First-principles data

CuNi₂Sc₃ (P3̄m1, trigonal) by HSE06 -> cell volume per atom 16.2 Å3/atom
zinc metagermanate (P2₁/m, monoclinic) by MACE-MPA-0+D3(BJ) (machine-learned potential) -> cell volume per atom 12.4 Å3/atom
Nb₆TaZr (Amm2, orthorhombic) by PET-OMAD-S (machine-learned potential) -> cell volume per atom 18.0 Å3/atom
Bi₂GdNi (P4/nmm, tetragonal) by PBEsol -> cell volume per atom 23.4 Å3/atom
PbPdTi (F4̄3m, cubic) by r2SCAN -> cell volume per atom 20.6 Å3/atom
Cd₂CsNa₂O₄Rb (C2, monoclinic), under biaxial strain of +1.2% in the (001) plane by PET-OMat-S (machine-learned potential) -> cell volume per atom 19.7 Å3/atom
F₄OTc (C2/c, monoclinic) by rVV10 -> cell volume per atom 13.9 Å3/atom [measured: F4OTc (P63/m): volume = 15.43 Å³/atom (diffraction)]
Cu₅Fe₃ (P2/m, monoclinic), under 8 GPa pressure by PBEsol (remark: doubtful) -> cell volume per atom 10.9 Å3/atom
Zr4MoN4 (I4/m), -0.75% biaxial strain in the (001) plane by PET-MAD-S 1.6 (machine-learned potential) -> cell volume per atom 12.7 Å3/atom
H₅KRb₄ (R3̄m, rhombohedral) by PBEsol -> cell volume per atom 25.2 Å3/atom
TiCu2 (Cmcm), -0.75% uniaxial strain along [001] by r2SCAN -> cell volume per atom 13.0 Å3/atom
AuSe₃ThTl (Cmcm, orthorhombic) by MACE-MPA-0 (machine-learned potential) -> cell volume per atom 28.9 Å3/atom
LaY₄ (Cmmm, orthorhombic) by r2SCAN -> cell volume per atom 34.1 Å3/atom
Pt₂S₆Ta (C2/m, monoclinic) by r²SCAN+rVV10 -> cell volume per atom 20.1 Å3/atom
CrNi₂S₄ (I4̄2m, tetragonal) by rev-vdW-DF2 -> cell volume per atom 18.2 Å3/atom
Pb₄SSe₂Te (Imma, orthorhombic), ordered, space group Imma, 46% unlike pairs by HSE06 -> cell volume per atom 30.0 Å3/atom
YWN3 (R3c) by r2SCAN -> cell volume per atom 12.3 Å3/atom
Ir₅Sc₄Y (P4/mmm, tetragonal), under biaxial strain of +0.8% in the (001) plane by PBEsol -> cell volume per atom 17.0 Å3/atom
MnNi₆Zn (P6̄m2, hexagonal), uniaxially strained by -2.4% along [11̄00] by PBEsol -> cell volume per atom 10.8 Å3/atom
Ca₂Pt (Fm3̄m, cubic) by SevenNet-l3i5 (machine-learned potential) -> cell volume per atom 29.2 Å3/atom
Mo2ZnC (R3m) by GAM -> cell volume per atom 13.1 Å3/atom
NaO₆SbSc₂ (R3, rhombohedral) by SevenNet-0 (machine-learned potential) -> cell volume per atom 12.5 Å3/atom
HfSi₄TiZr₄ (P4/m, tetragonal) by r²SCAN+SOC -> cell volume per atom 18.1 Å3/atom
Li₃MgRh₄Zn₄ (Cm, monoclinic) by r2SCAN -> cell volume per atom 13.4 Å3/atom